BeZn2S2Se [I-4m2] by r²SCAN -> direction-averaged hole mass m_h (harmonic mean) 0.410 m₀
orthorhombic V2MoTi [Immm] by HSE03 -> computed band-gap energy 0.00 eV
Ga2Al2S2Te3Se [P1] by PBEsol (remark: doubtful) -> conduction-band effective mass 0.40 m₀
orthorhombic CaInGa2 [Cmcm] by r²SCAN -> near-Fermi-level density of states (DOS, window half-width ≈ 0.2 eV) 0.368 states/eV per atom
MgHg6Te7 [R3m], +1.6% uniaxial strain along [0001] by HISS -> computed band-gap energy 0.45 eV
stannite Ag2CdSnSe4, (110) biaxial strain, ε_∥ = +4.5%, ε_⊥ = 0 by r²SCAN -> total energy per atom referenced to zero strain 35.57 meV per atom, mean in-plane stress σ_∥ (positive = tensile) 4.069 GPa
orthorhombic VCo2 [Immm] by PET-OMat-S (machine-learned potential) -> lowest zone-centre optic mode frequency (negative when imaginary) 145.8 1/cm
Mg2Cd4S3Se3 [P3m1], -1% biaxial strain in the (0001) plane by r²SCAN0 -> computed lowest direct band-gap energy E_dir 2.952 eV
triclinic RbAuSeSO8 [P1] by HSE06 -> direction-averaged hole mass m_h (harmonic mean) 3.025 m₀, ΔH_mix relative to RbAuS2O8 (P-1) and RbAuSe2O8 (P-1) 2.396 meV per atom
monoclinic Tl2ZrCl4IBr [Cm], biaxially strained by +3% in the (001) plane by DD-r²SCANH -> computed band-gap energy 4.50 eV
monoclinic AgAl [Pm] by r²SCAN -> near-Fermi-level density of states (DOS, window half-width ≈ 0.2 eV) 0.270 states/eV per atom
Ga5Al2As4Sb3 [R3m] by SevenNet-0 (machine-learned potential) -> cell volume per atom 26.3 Å^3/atom
tetragonal Cs2CaMgI2Br4 [I4/mmm] by MACE-MPA-0+D3(BJ) (machine-learned potential) -> cell volume per atom 36.7 Å^3/atom
trigonal YSn2N3 [P-3m1] by HISS -> lowest zone-centre optic mode frequency (negative when imaginary) -803.9 1/cm
TlCdInI5Br [P1] by MACE-MPA-0 (machine-learned potential) -> VRH shear modulus G 3.94 GPa, Young's modulus E in the Hill approximation 10.68 GPa, maximum zone-centre vibrational frequency of the computational cell 145.7 1/cm, ΔH_mix relative to TlCdInBr6 (P312) and TlCdInI6 (P312) -2.427 meV per atom, ν_H 0.353, aggregate compressional wave velocity V_P 1.888 km/s
tetragonal Hf2ZnGa [P4/mmm] by optB88-vdW -> ΔE_f -0.28 eV per atom
Ag2CdGeS4 [I-4], +2.25% biaxial strain in the (001) plane by HSE06 -> out-of-plane strain normal to (001) -3.217 %
BeAg2SiSe4 [I-4] by PET-OMat-S (machine-learned potential) -> elastic constant C44 22.41 GPa, ν_H 0.341, aggregate compressional wave velocity V_P 4.000 km/s, polycrystalline transverse sound velocity 1.966 km/s, elastic Debye temperature θ_D 231.4 K
rhombohedral KGaSSe [R3m], fixed TlGaSSe cell by HISS -> computed band-gap energy 0.00 eV
monoclinic Cs2CaCd2Se4 [C2/m], biaxially strained by -1% in the (010) plane by PBEsol -> cell volume per atom 30.5 Å^3/atom
cubic antiperovskite Sr3GeO [Pm-3m] by r²SCAN -> cell volume per atom 25.7 Å^3/atom [measured: Sr3GeO (Pnma): volume = 25.73 Å³/atom (diffraction)]
orthorhombic Ga4PAs2Sb [Amm2] by PBEsol (remark: without LO-TO splitting) -> top zone-centre optical mode 331 1/cm
cubic MnRh2Ga [Fm-3m], uniaxial strain ∥ [001]: +0.75% by r²SCAN+rVV10 -> net magnetic moment μ 1.08 Bohr magnetons per atom
tetragonal Hf4RhZn [P4/mmm], biaxially strained by +1% in the (001) plane by r²SCAN -> out-of-plane strain normal to (001) -1.147 %